Formula, Space group, System, experimental value, Functional, Calculated Eg (with SOC) [eV]
CuTe2Y, P3m1, "temperature: 600, carriers: electrons, doping: 19", "CuTe2Y (low-temperature trigonal, P-3m1): band gap 0.6 eV (ceramic)", r²SCAN's bands with HSE06's correction to the gap (with spin-orbit coupling), 0.91